Crystal & Symmetry & System & Method & Remark & Top optical phonon [cm⁻¹] & observed \\
\hline
zinc germanium dinitride & R3m & (0001) plane strained biaxially by -1.6% & PET-MAD-S 1.6 (machine-learned potential) & without LO-TO splitting & 812 & unstrained ZnGeN2 (Pna21): highest zone-centre phonon = 785.9 cm⁻¹ (single crystal, polarized micro-Raman) \\
CSi₃ & P4̄m2 & P = 6 GPa & PET-OMAD-S (machine-learned potential) & without LO-TO splitting & 708 & - \\
ordered In₀.₅Ga₀.₅As₀.₅Sb₀.₅ & P222₁ & - & DFT-PBE & without LO-TO splitting & 210 & - \\
ZrO2 & P42/nmc & - & rigid-ion Morse (force field) & doubtful: the result may have an error that comes from the set-up or the analysis; without LO-TO splitting & 914 & highest zone-centre phonon = 648 cm⁻¹ (tetragonal, powder, Raman spectroscopy) \\
fluorite-type PtGa2 & Fm-3m & +1.6% biaxial strain in the (001) plane & vdW-DF-cx & without LO-TO splitting & 175 & - \\
GeSb₂S₂Te₂ & I4̄m2 & - & PET-MAD-S 1.6 (machine-learned potential) & without LO-TO splitting & 212 & - \\
willemite-II Si3N4 & I-43d & +2% biaxial strain in the (001) plane & DFT-PBEsol & without LO-TO splitting & 900 & unstrained Si3N4 (beta, P63/m): highest zone-centre phonon = 1045 cm⁻¹ (ceramic, 300 K, micro-Raman) \\
Mg3ZnO4 & Cmmm & -0.8% uniaxial strain along [010] & PET-OMat-S (machine-learned potential) & without LO-TO splitting & 550 & - \\
anatase hafnium dioxide & - & (001) plane strained biaxially by -0.5% & DFT-r2SCAN & without LO-TO splitting & 680 & unstrained HfO2 (P21/c): highest zone-centre phonon = 773 cm⁻¹ (Raman scattering) \\
SbNbS₄ & Cmmm & - & SevenNet-0 (machine-learned potential) & without LO-TO splitting & 353 & - \\
ordered Mg₀.₅Cd₀.₅Te & I4̄2d & under uniaxial strain of +2% in the [001] direction & DFT-PBEsol & without LO-TO splitting & 257 & - \\
RuNi & P4/mmm & under uniaxial strain of +1.5% in the [100] direction & DFT (LDA) & without LO-TO splitting & 248 & - \\
TaRhRu2 & P4/mmm & - & SevenNet-0 (machine-learned potential) & without LO-TO splitting & 154 & - \\
HfTiVN₃ & P3m1 & - & SevenNet-l3i5 (machine-learned potential) & without LO-TO splitting & 557 & - \\
ordered PbHf₀.₅Ti₀.₅O₃ & Imm2 & - & LDA+U & without LO-TO splitting & 841 & - \\
rock-salt lead(II) selenide & Fm3̄m & uniaxial strain ∥ [110]: +1.6%, transverse dimensions constant & PET-MAD-S 1.6 (machine-learned potential) & without LO-TO splitting & 43 & unstrained PbSe (Fm-3m): zone-centre TO phonon = 44 cm⁻¹ (300 K) \\
CeTi₂Ge₂Sb & P4mm & - & MACE-MPA-0 (machine-learned potential) & without LO-TO splitting & 219 & - \\
K₂PtC₂ & P3̄m1 & (112̄0) plane strained biaxially by +1.5% & DFT-PBEsol & without LO-TO splitting & 1759 & unstrained K2PtC2 (P-3m1): highest zone-centre phonon = 1840 cm⁻¹ (powder, Raman) \\
V₃S₂ & R32 & - & DFT-PBE & without LO-TO splitting & 439 & - \\
CaPd2P2 & I4/mmm & - & DFT-r2SCAN & without LO-TO splitting & 452 & - \\
Ca₃GeAs & Pm3̄m & - & SevenNet-0 (machine-learned potential) & without LO-TO splitting & 308 & - \\
PtNiSi & F4̄3m & P = 10 GPa & DFT (LDA) & without LO-TO splitting & 315 & - \\
corundum-type indium sesquioxide & - & (0001) plane strained biaxially by +2% & DFT-PBE & without LO-TO splitting & 542 & unstrained In2O3 (R-3c): highest zone-centre phonon = 590.3 cm⁻¹ (powder, room-temperature Raman scattering) \\
Pt5InAs & P4/mmm & on the lattice of Pt5InSi & PET-OMat-S (machine-learned potential) & without LO-TO splitting & 247 & - \\